compound, space group, system, functional, remark, result, measured
MgHg3S2Te2, R3m, -, HSE06, doubtful: it includes the strain energy of another functional's geometry, formation enthalpy -0.53 eV atom⁻¹, -
AlCo6P4, P-6m2, -, r²SCAN, -, ρ(300 K) 90.4 micro-ohm cm, -
Ba3Lu4O9, R32, -, DSH, -, computed smallest direct gap 6.030 eV, "Ba3Lu4O9 (R3): band gap 5.64 eV (powder, diffuse reflectance)"
F5PdRb2, P4/mmm, external pressure of 5 GPa, PET-MAD-S 1.6 (machine-learned potential), -, lowest optical-branch frequency at the BZ center (negative for an imaginary mode) 78.12 1/cm, -
AuLiS, Cmme, -, r²SCAN, -, mean atomic volume 19.2 Å3/atom, "AuLiS (Fddd): volume 18.69 Å³/atom (153 K, diffraction)"
GaSbSnTe4, R3m, -, r2SCAN+rVV10, -, mean atomic volume 30.3 Å3/atom, -
Ba2Bi2Mg, Cmc21, -, PET-MAD-S 1.6 (machine-learned potential), -, G_Hill 14.21 GPa; VRH Young's modulus 35.55 GPa; ν_VRH 0.251; longitudinal wave velocity of the polycrystalline aggregate 2.703 km/s; polycrystalline shear wave velocity 1.559 km/s; elastic Debye temperature θD 149.8 K, -
Sc3AlSi2, Immm, +2.25% shear strain between [100] and [010], HSE06, -, density of states within about 0.2 eV of the Fermi energy 0.448 states/eV per atom; strain energy 3.152 meV atom⁻¹; shearing stress (τ) 2.401 GPa, -
CGePt2Zr2, R3m, -, PBEsol, without LO-TO splitting, maximum zone-center phonon frequency (no LO-TO splitting) 271 1/cm, -
AsBiSb2Sc4, P2/m, -, r²SCAN, -, a-axis length 7.113 Å; b lattice parameter 4.100 Å; c-axis lattice parameter 7.145 Å; crystal density 5.973 g/cm³; ⟨dNN⟩ 2.864 Å; lattice parameter β (conventional cell) 109.3 degrees, -
NbCo3Al2, P4/mmm, at 10 GPa, PBEsol, -, computed E_gap 0.00 eV, -
HfTaSe4, C2/m, -, vdW-DF-cx, -, computed E_gap 0.00 eV, -